DFT results

Within HISS, La4Y2O9 (P1) is found to have a calculated widest gap in the density of states around E_F of 6.030 eV and a calculated highest occupied to lowest unoccupied eigenvalue gap of 6.030 eV.
CaMg6O8Zn (#123) was studied in DD-RSH-CAM, where its calculated widest gap in the density of states around E_F equals 6.322 eV and its calculated highest occupied to lowest unoccupied eigenvalue gap equals 6.322 eV.
Sr substituting for Cs (10-fold site) in Cs3MnF7 (P4/mbm) (1 in 12) was studied in DFT-HSE06, where its calculated widest gap in the density of states around E_F equals 2.623 eV, its calculated highest occupied to lowest unoccupied eigenvalue gap equals 0.131 eV, its M_tot per cell equals 13 Bohr magnetons and its largest single-site spin moment (m_max) equals 3.101 Bohr magnetons.
A neutral Cu interstitial defect (Cu_i) in zincblende titanium carbide (54 atoms/cell) was studied in DFT (LDA) (remark: doubtful), where its calculated widest gap in the density of states around E_F equals 0.358 eV.
A neutral In vacancy defect (v_In) in GaIn2N5Sc2 (#166) (30 atoms/cell) was studied in N12-SX (remark: doubtful: the moment doesn't fit the electron count, so bands are partly filled on this k-mesh), where its calculated widest gap in the density of states around E_F equals 2.139 eV, its calculated highest occupied to lowest unoccupied eigenvalue gap equals 0.000 eV, its M_tot per cell equals 1.444 Bohr magnetons and its largest single-site spin moment (m_max) equals 0.517 Bohr magnetons.
Within DFT-HSE06, an I atom occupying a S lattice site (I_S) (site 1 of 3) in AgCd2GaS4 (#31) (substituted fraction x = 1/16) is found to have a calculated widest gap in the density of states around E_F of 2.040 eV and a calculated highest occupied to lowest unoccupied eigenvalue gap of 0.000 eV. In the lab, undoped AgCd2GaS4 (orthorhombic, Pmn21) shows an optical gap of 2.15 eV (300 K).
CuORb (#139) was studied in DFT-HSE06, where its calculated widest gap in the density of states around E_F equals 2.771 eV and its calculated highest occupied to lowest unoccupied eigenvalue gap equals 2.771 eV.
Within DFT-HSE06, a neutral Zn vacancy defect (v_Zn) (site 4 of 5) in Mg3O8Zn5 (#160) (48 atoms/cell) (remark: doubtful: the moment doesn't fit the electron count, so bands are partly filled on this k-mesh) is found to have a calculated widest gap in the density of states around E_F of 1.812 eV, a calculated highest occupied to lowest unoccupied eigenvalue gap of 0.000 eV, a M_tot per cell of 1 Bohr magnetons and a largest single-site spin moment (m_max) of 0.567 Bohr magnetons.
Cd substituting for Al (site 2 of 3) in GaAl2P3 (Pmm2) (1 in 8) was studied in LAK, where its calculated widest gap in the density of states around E_F equals 2.060 eV and its calculated highest occupied to lowest unoccupied eigenvalue gap equals 0.000 eV.
Within DFT-PBEsol, In substituting for Hg in Mg2CdHgTe4 (P3m1) (1 in 4) is found to have a calculated widest gap in the density of states around E_F of 0.552 eV and a calculated highest occupied to lowest unoccupied eigenvalue gap of 0.000 eV.
Within DFT-HSE06, Np substituting for U in K2UO4 (I4/mmm) (1 in 5) (remark: doubtful) is found to have a calculated widest gap in the density of states around E_F of 3.752 eV.
Within TPSSh, open-framework Si (Si24) (Cmcm) is found to have a calculated widest gap in the density of states around E_F of 1.039 eV and a calculated highest occupied to lowest unoccupied eigenvalue gap of 1.039 eV. When it is measured, the band gap is 1.35 eV (Si24, quasi-direct).
Within DFT-PBEsol, a Sb atom occupying a S lattice site (Sb_S) in sodium hydrosulfide (#160) (substituted fraction x = 1/12) is found to have a calculated widest gap in the density of states around E_F of 1.868 eV and a calculated highest occupied to lowest unoccupied eigenvalue gap of 0.000 eV.
A Ru atom occupying a vanadium lattice site (Ru_V) in tetragonal scheelite bismuth vanadate (#88) (substituted fraction x = 1/4) was studied in AM05+U (remark: doubtful: the moment doesn't fit the electron count, so bands are partly filled on this k-mesh), where its calculated widest gap in the density of states around E_F equals 0.305 eV and its calculated highest occupied to lowest unoccupied eigenvalue gap equals 0.000 eV.
Within r2SCAN+rVV10, a neutral Ba vacancy defect (v_Ba) in BaCr2O8Zn (#148) (48 atoms/cell) is found to have a calculated widest gap in the density of states around E_F of 2.683 eV and a calculated highest occupied to lowest unoccupied eigenvalue gap of 0.000 eV.
A neutral Cd interstitial in CdZnSeTe (R3m) (28-atom cell) was studied in GW (G0W0 from r2SCAN), where its calculated widest gap in the density of states around E_F equals 1.510 eV and its calculated highest occupied to lowest unoccupied eigenvalue gap equals 1.510 eV.
Within RS-DDH, Cd2HgMg2S5 (#1) is found to have a calculated widest gap in the density of states around E_F of 2.584 eV and a calculated highest occupied to lowest unoccupied eigenvalue gap of 2.584 eV.
Within DFT-HSE06, B2Co3O6 kotoite (remark: not the ground state) is found to have a calculated widest gap in the density of states around E_F of 3.832 eV, a calculated highest occupied to lowest unoccupied eigenvalue gap of 3.832 eV and a largest single-site spin moment (m_max) of 2.716 Bohr magnetons.
Within DFT-HSE06, a Ge atom occupying an O lattice site (Ge_O) in 2H-barium nickelate (substituted fraction x = 1/18) is found to have a calculated widest gap in the density of states around E_F of 1.199 eV, a calculated highest occupied to lowest unoccupied eigenvalue gap of 1.199 eV, a M_tot per cell of 2 Bohr magnetons and a largest single-site spin moment (m_max) of 0.869 Bohr magnetons.
Within DFT-r2SCAN, Re substituting for Ge in Ag2GeS3 (Cmc21) (16.7% Re) is found to have a calculated widest gap in the density of states around E_F of 0.273 eV and a calculated highest occupied to lowest unoccupied eigenvalue gap of 0.273 eV. In the lab, Ag2GeS3 (Cmc21) shows an optical gap of 2.04 eV (extrapolated as for an indirect gap, at an unstated temperature, by diffuse reflectance, on a polycrystalline sample).
I4Li2Mg (#65) was studied in optB86b-vdW, where its calculated widest gap in the density of states around E_F equals 3.449 eV and its calculated highest occupied to lowest unoccupied eigenvalue gap equals 3.449 eV.
Ta substituting for Ge in rutile GeO2 (P42/mnm) (1 in 8) was studied in DFT-r2SCAN, where its calculated widest gap in the density of states around E_F equals 2.556 eV and its calculated highest occupied to lowest unoccupied eigenvalue gap equals 0.000 eV. In the lab, undoped GeO2 (rutile, P42/mnm) shows an optical gap of 5.35 eV (direct-allowed transition).
Within HSE12s, a Sr atom occupying a K lattice site (Sr_K) in vacancy-ordered double perovskite potassium hexachlorotitanate (substituted fraction x = 1/8) is found to have a calculated widest gap in the density of states around E_F of 1.938 eV, a M_tot per cell of 1 Bohr magnetons and a largest single-site spin moment (m_max) of 0.225 Bohr magnetons.
A Ru atom occupying a Sc lattice site (Ru_Sc) (site 2 of 2) in scandium(III) sulfide (#70) (substituted fraction x = 1/16) was studied in DFT-HSE06 (remark: doubtful), where its calculated widest gap in the density of states around E_F equals 1.465 eV. Experimentally, undoped Sc2S3 (Fddd) has a band gap of 2.53 eV (powder, diffuse reflection spectroscopy).